[r²SCAN] (100) LaFeSi surface [P4/nmm], thickness t = 12.1 Å (remark: doubtful): work function Φ = 3.15 eV; vs experimental value: LaFeSi (P4/nmm): work function = 3.2 eV (powder)
[GGA-PBE] (110) AuIn4 surface [Ccce], thickness t = 8.6 Å: work function Φ = 3.93 eV
[GGA-PBEsol] (110) YVSi2 surface [Pmc2_1], thickness t = 9.2 Å: work function Φ = 3.98 eV
[GGA-PBEsol] Hf3S2Se2Te2, P_Te in a sheet, site fraction 1/6 (remark: doubtful): work function Φ = 5.38 eV
[GGA-PBEsol] (11-20) Bi2TeSe surface [R-3m], thickness t = 7.0 Å: work function Φ = 4.42 eV
[GGA-PBE] (11-20) AgAl surface [P-6m2], thickness t = 7.4 Å: work function Φ = 4.22 eV
[r²SCAN] (110) TaNbRu2 surface [P4/mmm], thickness t = 10.7 Å: work function Φ = 4.59 eV
[GGA-PBEsol] (110) L10 FePt surface [P4/mmm], thickness t = 5.7 Å: work function Φ = 5.11 eV
[GGA-PBE] (11-20) In2Bi surface [P6_3/mmc], thickness t = 11.0 Å: work function Φ = 3.99 eV
[GGA-PBE] (010) NiGe surface [Pmmn], thickness t = 10.1 Å: work function Φ = 4.57 eV
[GGA-PBEsol] (111) L12 MgAg3 surface [Pm-3m], thickness t = 4.7 Å: work function Φ = 4.39 eV
[GGA-PBEsol] LiAg2, (001) film, film thickness ca. 14 Å, {0001} surface in the underlying hexagonal setting, Cu substitution at the outermost Ag positions: work function Φ = 3.79 eV
[PBE+D3(BJ)] MoSeTe [P63mc], sheet, 4 layers (remark: doubtful): work function Φ = 5.39 eV
[revPBE] NbTiO4 [I-4m2], (100) surface, 3.9 Å film: work function Φ = 3.61 eV
[r²SCAN] (10-10) C14 ZrOs2 surface, thickness t = 13.4 Å: work function Φ = 3.94 eV
[r²SCAN] (10-10) hcp La surface [P6_3/mmc], thickness t = 15.9 Å (remark: doubtful: the k-mesh, or the interpolation on it, may be too coarse): work function Φ = 2.98 eV; vs experimental value: La (phase not stated): work function = 3.3 eV (thermionic)